Tm2O2(O2) (space group C2/m), temperature: 300 | DFT-HSE06 | lattice contribution to the thermal conductivity at 300 K, maximum over all directions (Boltzmann transport, HSE06) 19.66 W/mK | HSE06-BTE average κ_lat at 300 K with no isotope scattering 18.46 W/mK | 4-phonon scattering normalised by total scattering for heat-transporting modes at 300 K (phonon Boltzmann equation, HSE06 hybrid DFT) 3.2 % | phonon MFP at 50% of cumulative κ_L at 300 K from the HSE06 Boltzmann transport equation 64.8 nm | lattice thermal conductivity κ_a at 300 K (Boltzmann transport, HSE06 hybrid functional) 19.50 W/mK | κ_L along b at 300 K (BTE, HSE06) 19.46 W/mK
InGa2P3 (space group I-4m2), temperature: 300 | DFT-HSE06 | lattice contribution to the thermal conductivity at 300 K, maximum over all directions (Boltzmann transport, HSE06) 59.40 W/mK | HSE06-BTE average κ_lat at 300 K with no isotope scattering 54.87 W/mK | 4-phonon scattering normalised by total scattering for heat-transporting modes at 300 K (phonon Boltzmann equation, HSE06 hybrid DFT) 19.6 % | phonon MFP at 50% of cumulative κ_L at 300 K from the HSE06 Boltzmann transport equation 505.6 nm | lattice thermal conductivity κ_a at 300 K (Boltzmann transport, HSE06 hybrid functional) 59.40 W/mK | κ_L along b at 300 K (BTE, HSE06) 59.40 W/mK
PaBO4 (space group I4_1/amd), temperature: 300 | DFT-HSE06 | lattice contribution to the thermal conductivity at 300 K, maximum over all directions (Boltzmann transport, HSE06) 15.12 W/mK | HSE06-BTE average κ_lat at 300 K with no isotope scattering 12.24 W/mK | 4-phonon scattering normalised by total scattering for heat-transporting modes at 300 K (phonon Boltzmann equation, HSE06 hybrid DFT) 4.3 % | phonon MFP at 50% of cumulative κ_L at 300 K from the HSE06 Boltzmann transport equation 37.3 nm | lattice thermal conductivity κ_a at 300 K (Boltzmann transport, HSE06 hybrid functional) 10.73 W/mK | κ_L along b at 300 K (BTE, HSE06) 10.73 W/mK
MgZnS2 (space group I-42d), temperature: 300 | DFT-HSE06 | lattice contribution to the thermal conductivity at 300 K, maximum over all directions (Boltzmann transport, HSE06) 15.53 W/mK | HSE06-BTE average κ_lat at 300 K with no isotope scattering 15.24 W/mK | 4-phonon scattering normalised by total scattering for heat-transporting modes at 300 K (phonon Boltzmann equation, HSE06 hybrid DFT) 8.3 % | phonon MFP at 50% of cumulative κ_L at 300 K from the HSE06 Boltzmann transport equation 187.9 nm | lattice thermal conductivity κ_a at 300 K (Boltzmann transport, HSE06 hybrid functional) 14.33 W/mK | κ_L along b at 300 K (BTE, HSE06) 14.33 W/mK
Sn2GeSi (space group I-42d) | DFT-HSE06 | lattice contribution to the thermal conductivity at 300 K, maximum over all directions (Boltzmann transport, HSE06) 62.94 W/mK
Cu2Be13Te14 (space group Pm), temperature: 300 | DFT-HSE06 | lattice contribution to the thermal conductivity at 300 K, maximum over all directions (Boltzmann transport, HSE06) 6.49 W/mK | HSE06-BTE average κ_lat at 300 K with no isotope scattering 5.43 W/mK | 4-phonon scattering normalised by total scattering for heat-transporting modes at 300 K (phonon Boltzmann equation, HSE06 hybrid DFT) 17.0 % | phonon MFP at 50% of cumulative κ_L at 300 K from the HSE06 Boltzmann transport equation 20.5 nm | lattice thermal conductivity κ_a at 300 K (Boltzmann transport, HSE06 hybrid functional) 6.49 W/mK | κ_L along b at 300 K (BTE, HSE06) 5.93 W/mK
tribarium tungstate (space group P2_1/c), temperature: 300 | DFT-HSE06 | lattice contribution to the thermal conductivity at 300 K, maximum over all directions (Boltzmann transport, HSE06) 0.86 W/mK | HSE06-BTE average κ_lat at 300 K with no isotope scattering 0.76 W/mK | 4-phonon scattering normalised by total scattering for heat-transporting modes at 300 K (phonon Boltzmann equation, HSE06 hybrid DFT) 14.6 % | phonon MFP at 50% of cumulative κ_L at 300 K from the HSE06 Boltzmann transport equation 1.2 nm | lattice thermal conductivity κ_a at 300 K (Boltzmann transport, HSE06 hybrid functional) 0.70 W/mK | κ_L along b at 300 K (BTE, HSE06) 0.86 W/mK
BaAgCuSiTe4 (space group Cc) | DFT-HSE06 | lattice contribution to the thermal conductivity at 300 K, maximum over all directions (Boltzmann transport, HSE06) 0.80 W/mK
ZnAlON (space group R3m), temperature: 300, grain: 20 | DFT-HSE06 | lattice contribution to the thermal conductivity at 300 K, maximum over all directions (Boltzmann transport, HSE06) 55.07 W/mK | HSE06-BTE average κ_lat at 300 K with no isotope scattering 56.51 W/mK | 4-phonon scattering normalised by total scattering for heat-transporting modes at 300 K (phonon Boltzmann equation, HSE06 hybrid DFT) 4.7 % | phonon MFP at 50% of cumulative κ_L at 300 K from the HSE06 Boltzmann transport equation 95.1 nm | lattice thermal conductivity κ_a at 300 K (Boltzmann transport, HSE06 hybrid functional) 55.07 W/mK | κ_L along b at 300 K (BTE, HSE06) 55.07 W/mK
CuBe2BS4 (space group I-4), temperature: 300 | DFT-HSE06 | lattice contribution to the thermal conductivity at 300 K, maximum over all directions (Boltzmann transport, HSE06) 23.80 W/mK | HSE06-BTE average κ_lat at 300 K with no isotope scattering 23.35 W/mK | 4-phonon scattering normalised by total scattering for heat-transporting modes at 300 K (phonon Boltzmann equation, HSE06 hybrid DFT) 6.3 % | phonon MFP at 50% of cumulative κ_L at 300 K from the HSE06 Boltzmann transport equation 481.2 nm | lattice thermal conductivity κ_a at 300 K (Boltzmann transport, HSE06 hybrid functional) 23.80 W/mK | κ_L along b at 300 K (BTE, HSE06) 23.80 W/mK
Ba4ZrN4 (space group P-1), temperature: 300 | DFT-HSE06 | lattice contribution to the thermal conductivity at 300 K, maximum over all directions (Boltzmann transport, HSE06) 1.28 W/mK | HSE06-BTE average κ_lat at 300 K with no isotope scattering 1.07 W/mK | 4-phonon scattering normalised by total scattering for heat-transporting modes at 300 K (phonon Boltzmann equation, HSE06 hybrid DFT) 21.5 % | phonon MFP at 50% of cumulative κ_L at 300 K from the HSE06 Boltzmann transport equation 8.3 nm | lattice thermal conductivity κ_a at 300 K (Boltzmann transport, HSE06 hybrid functional) 1.13 W/mK | κ_L along b at 300 K (BTE, HSE06) 0.95 W/mK
y-yttrium disilicate, temperature: 300 | DFT-HSE06 | lattice contribution to the thermal conductivity at 300 K, maximum over all directions (Boltzmann transport, HSE06) 7.17 W/mK | HSE06-BTE average κ_lat at 300 K with no isotope scattering 6.77 W/mK | 4-phonon scattering normalised by total scattering for heat-transporting modes at 300 K (phonon Boltzmann equation, HSE06 hybrid DFT) 3.8 % | phonon MFP at 50% of cumulative κ_L at 300 K from the HSE06 Boltzmann transport equation 49.3 nm | lattice thermal conductivity κ_a at 300 K (Boltzmann transport, HSE06 hybrid functional) 6.52 W/mK | κ_L along b at 300 K (BTE, HSE06) 7.17 W/mK [experimental value: Y2Si2O7 (C2/m): thermal conductivity = 6.3 W/(m K) (polycrystal, 295 K, steady-state thermoreflectance)]
NiPd4O5 (space group P42/m), temperature: 300 | DFT-HSE06 (remark: without scattering by spins, k-mesh untested) | lattice contribution to the thermal conductivity at 300 K, maximum over all directions (Boltzmann transport, HSE06) 63.43 W/mK | HSE06-BTE average κ_lat at 300 K with no isotope scattering 64.75 W/mK | lattice thermal conductivity κ_a at 300 K (Boltzmann transport, HSE06 hybrid functional) 56.75 W/mK | κ_L along b at 300 K (BTE, HSE06) 56.75 W/mK | κ_L,c (300 K, BTE, HSE06) 63.43 W/mK
Ca2ZnSiTe (space group P63/mmc), temperature: 300 | DFT-HSE06 (remark: k-mesh untested) | lattice contribution to the thermal conductivity at 300 K, maximum over all directions (Boltzmann transport, HSE06) 4.04 W/mK | HSE06-BTE average κ_lat at 300 K with no isotope scattering 3.79 W/mK | lattice thermal conductivity κ_a at 300 K (Boltzmann transport, HSE06 hybrid functional) 4.04 W/mK | κ_L along b at 300 K (BTE, HSE06) 4.04 W/mK | κ_L,c (300 K, BTE, HSE06) 2.90 W/mK
ScAl(BO3)2 (space group R-3), temperature: 300, grain: 20 | DFT-HSE06 | lattice contribution to the thermal conductivity at 300 K, maximum over all directions (Boltzmann transport, HSE06) 21.84 W/mK | HSE06-BTE average κ_lat at 300 K with no isotope scattering 21.06 W/mK | 4-phonon scattering normalised by total scattering for heat-transporting modes at 300 K (phonon Boltzmann equation, HSE06 hybrid DFT) 3.0 % | phonon MFP at 50% of cumulative κ_L at 300 K from the HSE06 Boltzmann transport equation 39.7 nm | lattice thermal conductivity κ_a at 300 K (Boltzmann transport, HSE06 hybrid functional) 21.84 W/mK | κ_L along b at 300 K (BTE, HSE06) 21.84 W/mK
Hg3UO6 (space group R-3), temperature: 300 | DFT-HSE06 | lattice contribution to the thermal conductivity at 300 K, maximum over all directions (Boltzmann transport, HSE06) 1.44 W/mK | HSE06-BTE average κ_lat at 300 K with no isotope scattering 1.28 W/mK | 4-phonon scattering normalised by total scattering for heat-transporting modes at 300 K (phonon Boltzmann equation, HSE06 hybrid DFT) 18.5 % | phonon MFP at 50% of cumulative κ_L at 300 K from the HSE06 Boltzmann transport equation 5.6 nm | lattice thermal conductivity κ_a at 300 K (Boltzmann transport, HSE06 hybrid functional) 1.44 W/mK | κ_L along b at 300 K (BTE, HSE06) 1.44 W/mK